compound, symmetry, system, method, result, measured
thallium antimony sulfide (TlSbS2), "Cm, monoclinic", -, r²SCAN, density 6.15 g/cm³; energy above competing phases 55 meV/atom; cohesive energy 2.98 eV/atom, "TlSbS2 (weissbergite, P-1): density = 5.79 g/cm³"
lithium magnesium bromide (Li2MgBr4), "Pmn21, orthorhombic", -, r²SCAN, density 2.96 g/cm³; energy above competing phases 37 meV/atom, -
O4 S2 Zn2, "I-42d, tetragonal", -, r²SCAN, "hole mass in the heaviest direction 18.81 mₑ; holes' distance to the next band at their edge 0.00 eV; electrons' least distance to the next band, among the states near their edge 2.13 eV; holes' least distance to the next band, among the states near their edge 0.00 eV", -
bismuth copper mercury sulfide (BiCuHgS3), "Pc, monoclinic", -, r²SCAN+rVV10, density 7.10 g/cm³; energy above competing phases 55 meV/atom; cohesive energy 3.06 eV/atom, -
Sr6Si2NH, C2/m, -, r²SCAN, volume 27.1 Å³/atom, -
cesium rubidium chloride (CsRbCl2), "Fm-3m, cubic", -, r²SCAN, magnetic moment 0.00 μB/atom, -
SrCuO2, Cmcm, "bands: r2scan, kelvin: 600", r²SCAN+DMFT on the frontier bands at 600 K, instantaneous local moment along one axis by DMFT on the frontier bands 0.98 μB, -
Ni-Pd-Zn compound NiPdZn2, "I4/mmm, tetragonal", -, r²SCAN, resistivity at 300 K of a square wire 8 nm wide in r2SCAN 11.1 μΩ cm, -
YRe2SiC, Cmcm, -, r²SCAN, formation energy -0.54 eV/atom, -
Y2BiI2, P-3m1, -, r²SCAN+rVV10, volume 35.2 Å³/atom, -
F1 In2 N3 Zn2, "P-4m2, tetragonal", -, r²SCAN+rVV10, density 6.25 g/cm³; energy above competing phases 18 meV/atom; cohesive energy 3.56 eV/atom, -
Mg-Ir-Al compound MgIr4Al3, "P4/mmm, tetragonal", -, "phonons alone in r²SCAN, at 300 K", mean free path of electrons at 300 K in r2SCAN 105.2 nm, -
BN, F-43m, carriers: holes, "a thermal average over PBEsol's bands (fitted to HSE06's, with spin-orbit coupling)", holes' conductivity mass on HSE06's bands 0.776 mₑ, -
Cl1 I2 Ir1, "P-1, triclinic", -, r²SCAN+rVV10, static dielectric constant 6.7, -
magnesium orthotellurate (Mg3TeO6), "R3, rhombohedral", -, HSE, calculated band gap 5.18 eV, -
zirconium beryllium antimonide (ZrBeSb), "P63/mmc, hexagonal", -, r²SCAN, calculated band gap 0.00 eV, -
strontium lead sulfide (SrPbS2), "P4/mmm, tetragonal", -, r²SCAN, electron effective mass 0.20 m_e, -
B1 aluminum nitride, -, -, r²SCAN, harmonic heat capacity per volume at 298 K by r2SCAN 3.17 MJ/(m³·K), -
Li2UF6, P321, -, "PBEsol, harmonic", lowest optical phonon at Γ (negative if imaginary) by PBEsol 119 cm⁻¹; highest phonon at Γ without the LO shift by PBEsol 474 cm⁻¹; lowest phonon among the waves that double the cell (negative if imaginary) by PBEsol 36 cm⁻¹; top of the phonon spectrum by PBEsol 483 cm⁻¹, -
niobium diselenide (NbSe2), "Fd-3m, cubic", -, "r²SCAN, from the optical spectrum", plasma energy of the free electrons 3.24 eV, "NbSe2 (P63/mmc): plasma energy = 1.21 eV (along c, conductivity sum rule to 8)"
rubidium trisulfide (Rb2S3), "Cmc21, orthorhombic", -, HSE, calculated band gap 2.39 eV, -
lithium barium tin sulfide (Li2BaSnS4), "I-42m, tetragonal", -, DD-r²SCANH with spin-orbit coupling, calculated band gap 4.33 eV, band gap = 3.07 eV (tetragonal)
LuAg2In, Fm-3m, -, r²SCAN, phonon-limited resistivity at 300 K along the best direction in r2SCAN 18.13 μΩ cm; ratio of the highest to the lowest resistivity by direction in r2SCAN 1; phonon-limited resistivity at 77 K by Ziman's formula in r2SCAN 4.02 μΩ cm; rise of the phonon-limited resistivity with temperature at 300 K in r2SCAN 0.341 % per K; Drude lifetime of the electrons at 300 K in r2SCAN 10.2 fs; plasma energy in r2SCAN 5.16 eV, -
Cs2Ti2O5, C2/m, -, r²SCAN, calculated band gap 3.91 eV, -
BaGa2O4, Ama2, temperature: 300, r²SCAN, share of the heat-carrying phonons' scattering that is by four-phonon collisions at 300 K by the Boltzmann equation in r2SCAN 26 %; free path beyond which half of the heat is carried at 300 K by the Boltzmann equation in r2SCAN 2.5 nm, -
NaAl(SO4)2, P-3, -, r²SCAN, magnetic moment 0.00 μB/atom, -
C1 Cl1 N1 Pb1 S1, "Pnma, orthorhombic", -, r²SCAN, volume 21.1 Å³/atom, "volume = 20.74 Å³/atom (293 K, diffraction)"
Ba1 Bi1 I1 O2, "Cmcm, orthorhombic", -, r²SCAN, Debye mean of the sound speeds 1.87 km/s; highest sound speed in any direction 4.08 km/s; lowest sound speed in any direction 1.43 km/s; acoustic impedance of a polycrystal 20.4 MRayl; least lattice thermal conductivity at 300 K by Cahill's model 0.41 W/(m K), -
Sn2SeBr2, P21/m, -, HSE, calculated band gap 1.64 eV, -
zinc hydride (ZnH2), "I-42d, tetragonal", -, HSE, calculated band gap 4.63 eV, -
nickel silicide (NiSi4), "R-3m, rhombohedral", NM calculation, r²SCAN, density 3.41 g/cm³; cohesive energy 4.83 eV/atom; states at Fermi level 0.196 per eV per atom, -
Y3ZnCl3, Pm-3m, -, GGA-PBEsol, magnetic moment 0.00 μB/atom, -